Simulation summary

SrMnSn (P4/nmm)
functional: DFT (r2SCAN)
cell volume per atom: 28 Å^3/atom
measured: volume = 27.89 Å³/atom (diffraction)

HgCd₂S₂Se (No. 44)
functional: PET-MAD-S 1.6 (machine-learned potential)
cell volume per atom: 27 Å^3/atom

chalcopyrite MgSiP₂, under uniaxial strain of +1% in the [100] direction
functional: DFT (PBEsol)
cell volume per atom: 21 Å^3/atom
measured: unstrained MgSiP2 (I-42d): volume = 20.65 Å³/atom (diffraction)

Au₂CaGeS₂Se₂ (No. 5), (100) in-plane biaxial strain of +2.4%
functional: rev-vdW-DF2
cell volume per atom: 25 Å^3/atom

Zn2Ga3AlO8 (R-3m)
functional: SevenNet-l3i5+D3(BJ) (machine-learned potential)
cell volume per atom: 10 Å^3/atom

Pb₄ZnS₅ (No. 166)
functional: DFT (r2SCAN)
cell volume per atom: 24 Å^3/atom

Pb4H6Cl10Si4 (P-1), -2.4% uniaxial strain along [100]
functional: r2SCAN+D3(BJ)
cell volume per atom: 25 Å^3/atom

K4CdAsP (R3m)
functional: PET-OMat-S (machine-learned potential)
cell volume per atom: 38 Å^3/atom

Zn₃N₂ (No. 167)
functional: DFT (r2SCAN)
cell volume per atom: 11 Å^3/atom

Al₆WNb (No. 12)
functional: DFT (PBEsol)
cell volume per atom: 15 Å^3/atom

BaAu2AlSn (P4/nmm), at 0.5 GPa
functional: DFT (r2SCAN)
cell volume per atom: 24 Å^3/atom

CO₂-III
functional: MACE-MPA-0+D3(BJ) (machine-learned potential)
cell volume per atom: 17 Å^3/atom
measured: CO2 (Pa-3): volume = 14.82 Å³/atom (150 K, diffraction)